## In4BAs3Sb2 (space group R3m, no. 160)
PBEsol results
cell volume per atom: 27.4 Å³/atom

## NiAg2W3 (space group P4/mmm, no. 123)
PET-OMat-S (machine-learned potential) results
cell volume per atom: 15.5 Å³/atom

## C4Br4S3 (space group P-1, no. 2)
HSE06+D3 results
cell volume per atom: 25.1 Å³/atom

## PbB2HfO6 (space group R-3)
r²SCAN results
cell volume per atom: 12.2 Å³/atom

## Pt2SnHfS8 (space group P2/m, no. 10), (001)-plane biaxial strain: -1%
r2SCAN+rVV10 results
cell volume per atom: 20.7 Å³/atom

## SnSc2ZnO6 (space group R3, no. 146)
r²SCAN results
cell volume per atom: 11.7 Å³/atom

## C3H2F6O4S2 (space group P21, no. 4), under 2 GPa
rVV10 results
cell volume per atom: 11.1 Å³/atom
experimental value: C3H2F6O4S2 (P21) at ambient pressure: volume = 13.13 Å³/atom (294 K, diffraction)

## Ir3Cr (space group P63/mmc, no. 194)
PBEsol results
cell volume per atom: 13.4 Å³/atom

## Ge2Si3C7 (space group Amm2, no. 38), under 2 GPa
rev-vdW-DF2 results
cell volume per atom: 12.7 Å³/atom

## CsVAs2O7 (space group C2), +1.5% biaxial strain in the (010) plane
PET-OMat-S (machine-learned potential) results
cell volume per atom: 20.3 Å³/atom

## C6H12N2S4 (space group P-1, no. 2)
HSE06+D3 results
cell volume per atom: 10.9 Å³/atom

## Sn4Ca2Ba (space group Immm, no. 71)
BEEF-vdW results
cell volume per atom: 34.1 Å³/atom